Nd2CuTiO6 [P21/c]
functional: r2SCAN
formation energy per atom: -3.03 eV per atom

PbSnS2 [R-3m]
functional: r2SCAN+rVV10
bulk modulus B0: 60 GPa

FeGe [Cmcm]
functional: r2SCAN
magnetic moment per atom: 0.00 μ_B/atom
measured: FeGe (cubic B20, P213): saturation moment per atom 0.5 μB

BaCr2RuO6 [P-1]
functional: r2SCAN+U
remark: the magnetic order is undecided
largest local moment: 2.41 μ_B
saturation magnetization: 0.40 T
magnitude of the spin polarization at the Fermi level: 100 %
energy of the lowest non-ferromagnetic order relative to the ferromagnetic state: -82 meV per magnetic atom

Nb4C3N [R-3m]
functional: LDA
magnetic moment per atom: 0.00 μ_B/atom

YBeO2F [Pnma]
functional: r2SCAN
formation energy per atom: -3.36 eV per atom

Y2FeNi2 [Cmce]
functional: r2SCAN
average volume per atom: 18.2 A^3/atom

BaNi2Ge [Pmmn]
functional: r2SCAN
bulk modulus B0: 66 GPa

α-SnO [P4/nmm]
functional: r2SCAN+rVV10
bulk modulus B0: 47 GPa
measured: bulk modulus 35 GPa (powder, energy-dispersive X-ray diffraction under pressure)

SrS2 [I4/mcm]
functional: r2SCAN
magnetic moment per atom: 0.00 μ_B/atom

InGeSi [P-3m1]
functional: r2SCAN
formation energy per atom: 0.01 eV per atom

Au2InSn2Si3 [P-3m1]
functional: r2SCAN
mass density: 7.66 g/cm^3
E_compound − E_competing phases: 35 meV per atom
energy of cohesion: 3.80 eV per atom
D(EF): 0.19 per eV per atom

NbV2Mn6(133) surface [Fmmm]
functional: r2SCAN
surface formation energy: 1.93 J m⁻²

Ni3AuS4 [R-3m]
functional: r2SCAN
largest local moment: 1.12 μ_B
saturation magnetization: 0.10 T
magnitude of the spin polarization at the Fermi level: 74 %

NiPd2O3 [Pnma]
functional: r2SCAN+U
formation energy per atom: -0.82 eV per atom

TiCr2In [P42/mmc]
functional: r2SCAN
average volume per atom: 17.1 A^3/atom